r²SCAN+D4 gives LiZn$_{2}$GaS$_{4}$ (I-42m) a static permittivity of 7.9. DFT (PBEsol) predicts that Cd$_{2}$Zn$_{4}$S$_{2}$TeSe$_{3}$ (C2) (remark: doubtful) has a static permittivity of 10.7. Experimentally, LuNbO4 (C2/c) has a static permittivity of 17.4 (ceramic, microwave frequency (GHz)). r2SCAN meta-GGA gives lutetium orthoniobate (Cmcm) a static permittivity of 9.9. In experiments on SrHfO3 (orthorhombic perovskite, Pnma), the static permittivity is 26.2 (300 K, parallel-plate capacitance). r2SCAN meta-GGA predicts that strontium hafnium oxide (Cmcm) has a static permittivity of 35.9. r2SCAN meta-GGA gives K$_{2}$PtS$_{2}$ (Immm) ((010) in-plane biaxial strain of +3%) a static permittivity of 9.3. DFT (PBEsol) predicts that KRhS$_{2}$ (R-3m) (remark: doubtful) has a static permittivity of 12.3. r2SCAN meta-GGA gives CsKWO$_{2}$F$_{4}$ (Cm) a static permittivity of 8.4. DFT (PBEsol) predicts that Au$_{3}$NbSe$_{2}$Te$_{2}$ (Cmm2) (using the Ag$_{3}$NbSe$_{2}$Te$_{2}$ cell parameters) (remark: doubtful) has a static permittivity of 10.4. DFT (PBEsol) gives Be$_{2}$CuGaSe$_{4}$ (I-42m) a static permittivity of 10.1. DFT (PBEsol) predicts that beryllium peroxide (Pa-3) has a static permittivity of 13.2. DFT (PBEsol) gives Na$_{2}$LaO$_{6}$I (R-3) (+2% equibiaxial strain in (11-20), other strain components zero) a static permittivity of 22.7. In the lab, Hf3N4 (amorphous) shows a static permittivity of 30 (film, grown by atomic layer deposition). r2SCAN meta-GGA gives trihafnium tetranitride (C2/m) a static permittivity of 42.9.